formula  symmetry  system  functional  remark  result  measured
AgNO3  R-3c  -  PBEsol  -  lowest ω_opt(Γ) (< 0 if imaginary) 17.85 1/cm; average ε_∞ 4.228; direction-averaged n(0) 2.056  AgNO3 (Pbca): refractive index 1.73
cubic CdSe  F-43m  -  PBEsol  -  average volume per atom 28 Å^3/atom  CdSe (P63mc): volume 28.05 Å³/atom (diffraction)
face-centered cubic Ru  -  -  MACE-MPA-0 (machine-learned potential)  -  longitudinal wave velocity of the polycrystalline aggregate 7.131 km s⁻¹; transverse wave speed c_T in a polycrystalline solid 4.238 km s⁻¹; elastic Debye temperature θ_D 579.2 K  Ru (A3, P63/mmc): Debye temperature 580 K; Ru (hcp, P63/mmc): longitudinal speed of sound 6534 m/s, transverse speed of sound 3.74 km/s
ZrOS  P2_13  +0.75% biaxial strain in the (001) plane  PET-OMAD-S (machine-learned potential)  -  average volume per atom 15 Å^3/atom  unstrained ZrOS (P213): volume 15.40 Å³/atom (diffraction)
Cd3Mg4O7  Imm2  +1% uniaxial strain along [010]  HSE03  -  calculated minimum direct energy gap 2.422 eV  -
Co2Li11  I-43m  -  SevenNet-l3i5 (machine-learned potential)  not the ground state  compression modulus 23 GPa  -
GaAlP2  P2/m  -  PBEsol  -  average volume per atom 21 Å^3/atom  -
LaTaO4  P-4m2  -  PBE  -  average volume per atom 13 Å^3/atom  LaTaO4 (Cmc21): volume 13.72 Å³/atom (diffraction)